[r²SCAN+rVV10] TiSn2S6, atomically thin sheet, biaxially strained in plane by +1.5%: CBM depth below vacuum = 5.87 eV
[GW (G₀W₀@LDA)] GaAl2N3 (P3m1): theoretical band gap = 4.41 eV; vs observed: GaAl2N3 (alloy, P63mc): band gap = 4.87 eV (film, optical transmittance and reflectance)
[r²SCAN] rhombohedral Y3Pd4 (#148), uniaxially strained by +3% along [0001]: density of electronic states g(E) within roughly 0.4 eV on either side of the Fermi level = 0.497 states/eV per atom, energy difference ΔE with respect to the unstrained lattice = 5.130 meV/atom, applied uniaxial stress (σ > 0 for tension) = 2.622 GPa
[r²SCAN] tetragonal GeZr3O8 (#139): E_f = -2.96 eV/atom
[PBEsol] orthorhombic Hg4SeTe2S (#39): atomic volume = 30.7 Å3/atom
[GFN1-xTB (tight binding)] monoclinic Ge5Si3 (#8), uniaxially strained by -1% along [010]: atomic volume = 23.3 Å3/atom
[r²SCAN] cubic perovskite NaGeI3: theoretical band gap = 0.37 eV
[LDA] trigonal PbSi2 (#156): density of electronic states g(E) within roughly 0.4 eV on either side of the Fermi level = 0.239 states/eV per atom
[PBE] hcp Al (P63/mmc): bulk modulus K = 75 GPa; vs observed: Al (fcc, Fm-3m): bulk modulus = 72.2 GPa (298 K)
[PBE] orthorhombic HfSiO4 (#65), biaxially strained by +2.4% in the (100) plane, cell otherwise fixed: energy difference ΔE with respect to the unstrained lattice = 19.10 meV/atom, average in-plane normal stress (+ tensile, − compressive) = 12.09 GPa
[PBE] tetragonal Nb4Pd3P8 (#115), under 12 GPa: cell length a = 3.522 angstrom, lattice constant c = 17.45 angstrom, crystallographic density Dx = 7.202 g/cm³, nearest-neighbor distance averaged over all atoms = 2.467 angstrom, shortest P–neighbor distance in the first coordination shell = 2.337 angstrom, maximum distance from P to its first-shell neighbors = 2.644 angstrom
[PBEsol] tetragonal MgO (#136), at the lattice parameters of ZnO: theoretical lowest direct bandgap = 3.398 eV; vs observed: unstrained MgO (Fm-3m): band gap = 7.8 eV (direct)